Simulation summary

Q: What does HSE06+D3 give for La3AlSe6 in Cmc21, orthorhombic?
A: The volume per atom is 28.0 A^3/atom.

Task: estimate the r2SCANh result for Y2NS in R-3m, rhombohedral.
Answer: volume per atom 17.6 A^3/atom

Task: estimate the DFT-HSE06 result for wurtzite magnesium telluride.
Answer: volume per atom 33.8 A^3/atom
As measured, it has a volume of 32.42 Å³/atom (diffraction).

Task: estimate the r2SCANh result for Mg2Zr3O8 in P63mc, hexagonal.
Answer: volume per atom 12.5 A^3/atom

Task: estimate the DFT-r2SCAN result for Sc2MgN in Cmcm.
Answer: volume per atom 17.3 A^3/atom

Task: estimate the DFT-r2SCAN result for ZrCuGe2 in P4/nmm, tetragonal.
Answer: volume per atom 16.5 A^3/atom

Task: estimate the DFT-r2SCAN result for Sc5Si2Sb2 in Cmce.
Answer: volume per atom 21.5 A^3/atom

Q: What does DFT-r2SCAN give for CdP in Pbca, orthorhombic (spin polarisation off)?
A: The volume per atom is 21.6 A^3/atom.

Q: What does DFT-r2SCAN give for Ca5Au2 in C2/c (no spin)?
A: The volume per atom is 31.7 A^3/atom.
In experiments on Ca5Au2 (C2/c), the volume is 31.50 Å³/atom (diffraction).

Q: What does DFT-HSE06 give for Sr4Ti3O10 in I4/mmm?
A: The volume per atom is 12.5 A^3/atom.

Q: What does r2SCAN+rVV10 give for Sb3Te2S2 in C2/m, monoclinic?
A: The volume per atom is 29.4 A^3/atom.

Q: What does DFT-r2SCAN give for Al2CS in I-42d, tetragonal?
A: The volume per atom is 15.2 A^3/atom.

Q: What does r2SCANh give for Zn2BeO3 in Cmc21, orthorhombic?
A: The volume per atom is 9.8 A^3/atom.

Q: What does r2SCAN+rVV10 give for CsKSe3 in Cmc21, orthorhombic?
A: The volume per atom is 33.4 A^3/atom.

Q: What does DFT-r2SCAN give for wurtz-stannite AgCd2GaS4?
A: The volume per atom is 23.4 A^3/atom.
Measurements on AgCd2GaS4 (Pmn21) find a volume of 23.30 Å³/atom (293 K, diffraction).

Q: What does r2SCAN+rVV10 give for La4IrSe3 in Cmmm?
A: The volume per atom is 28.3 A^3/atom.